Formula & Symmetry & System & Method & Remark & Result & experiment \\
\hline
HfZrSiGeO$_{8}$ & I$\bar{4}$ & sheared by +1.12% between the [110] and [001] axes & PET-OMAD-S (machine-learned potential) & - & strain energy per atom 0.303 meV per atom; tangential stress 0.863 GPa & - \\
Sr$_{3}$ScNbO$_{7}$ & I4mm & - & SevenNet-l3i5 (machine-learned potential) & without LO-TO splitting & highest Γ-point phonon frequency 726 1/cm & - \\
ZrSiO$_{4}$ (zirconium(IV) silicate) & P2$_{1}$2$_{1}$2 & - & DFT-PBEsol & - & hole conductivity effective mass (directional harmonic mean) 1.477 mₑ & - \\
W4S7Te & P3m1 & +3% uniaxial strain along [11-20], other dimensions held & DFT (LDA) & - & computed bandgap energy 0.00 eV & - \\
Ca$_{2}$TiTaO$_{6}$ & P4/mmm & P = 12 GPa & LAK & - & DOS within ~0.2 eV of E$_{F}$ 0.191 states/eV per atom & - \\
alpha-trilithium nitride & - & - & DFT-PBE & - & average ε$_{∞}$ 5.862 & - \\
ThTi2O6 & C2/m & +2% uniaxial strain along [001] & DFT-PBEsol & - & volume 12.8 Å³/atom & unstrained ThTi2O6 (C2/m): volume = 12.84 Å³/atom (diffraction) \\
VC (vanadium(IV) carbide) & P6$_{3}$/mmc & initial structure: wurtzite & DFT (LDA) & - & DOS at E$_{F}$ 0.684 states/eV per atom; avg. Fermi velocity v$_{F}$ 3.668 10⁵ m/s; energy difference ΔE vs. the rock salt (B1) structure 163.4 meV per atom & - \\